Calculated properties

[PET-MAD-S 1.6 (machine-learned potential)] Zr₂Rh₂BiSb [R3m, rhombohedral]: elastic stiffness constant C44 = 54.00 GPa
[PET-OMAD-S (machine-learned potential)] Ta₂WMo₂ [I4mm, tetragonal]: elastic stiffness constant C44 = 70.98 GPa
[MACE-MPA-0 (machine-learned potential)] KBiO₃ [R3̄, rhombohedral]: elastic stiffness constant C44 = 14.90 GPa, frequency of the highest optical mode at Γ in the computed cell = 552.2 cm⁻¹, Hill-averaged Poisson ratio = 0.302, longitudinal wave speed cL in a polycrystal = 3.666 km s⁻¹, transverse wave speed cT in a polycrystalline solid = 1.954 km s⁻¹, θD^el = 247.6 K
[SevenNet-l3i5 (machine-learned potential)] ordered W₀.₅Mo₀.₅N [P3m1, trigonal]: elastic stiffness constant C44 = 89.57 GPa
[MACE-MPA-0 (machine-learned potential)] LiInS₂ [R3m, rhombohedral]: elastic stiffness constant C44 = 3.06 GPa, Hill-averaged Poisson ratio = 0.403
[r2SCAN] ordered Na₀.₅Li₀.₅NbO₃ [R3, rhombohedral]: elastic stiffness constant C44 = 25.57 GPa, Hill-averaged Poisson ratio = 0.294, longitudinal wave speed cL in a polycrystal = 5.739 km s⁻¹, transverse wave speed cT in a polycrystalline solid = 3.100 km s⁻¹, θD^el = 450.3 K
[PET-OMat-S (machine-learned potential)] ordered Ta₀.₅Nb₀.₅C [P6̄, hexagonal] (remark: doubtful: the cell's symmetry or starting geometry may have kept it from a lower structure): elastic stiffness constant C44 = 124.8 GPa, Hill-averaged Poisson ratio = 0.290
[PET-OMat-S (machine-learned potential)] ordered Ga₀.₅Al₀.₅P [P4̄m2, tetragonal]: elastic stiffness constant C44 = 61.56 GPa, Hill-averaged Poisson ratio = 0.243, longitudinal wave speed cL in a polycrystal = 6.727 km s⁻¹, transverse wave speed cT in a polycrystalline solid = 3.918 km s⁻¹, θD^el = 470.0 K
[MACE-MPA-0+D3(BJ) (machine-learned potential)] BiGaO3 [R32]: elastic stiffness constant C44 = 31.09 GPa, frequency of the highest optical mode at Γ in the computed cell = 567.6 cm⁻¹
[SevenNet-l3i5 (machine-learned potential)] IrCo₂Pt [I4̄m2, tetragonal]: elastic stiffness constant C44 = 142.8 GPa, Hill-averaged Poisson ratio = 0.364
[EAM (force field)] MoNi [P4/nmm, tetragonal] (remark: doubtful: it relaxed to a cell whose proportions differ from the given one's by over 8%): elastic stiffness constant C44 = 93.43 GPa, Hill-averaged Poisson ratio = 0.286, longitudinal wave speed cL in a polycrystal = 5.271 km s⁻¹, transverse wave speed cT in a polycrystalline solid = 2.883 km s⁻¹, θD^el = 398.9 K
[rigid-ion Morse (force field)] tetragonal SrTiO₃ (remark: doubtful): elastic stiffness constant C44 = 125.9 GPa, Hill-averaged Poisson ratio = 0.261, longitudinal wave speed cL in a polycrystal = 7.675 km s⁻¹, transverse wave speed cT in a polycrystalline solid = 4.367 km s⁻¹, θD^el = 630.1 K; vs experimental value: Debye temperature = 513 K (single crystal, calorimetric, low-temperature specific heat); SrTiO3 (perovskite, Pm-3m): Poisson's ratio = 0.226 (298 K, Hill average of single-crystal elastic constants, ultrasonic pulse), transverse speed of sound = 4.77 km/s (isotropic aggregate value); SrTiO3 (perovskite, cubic, Pm-3m): longitudinal speed of sound = 8.029 km/s (298 K, Hill average of single-crystal constants, ultrasonic pulse)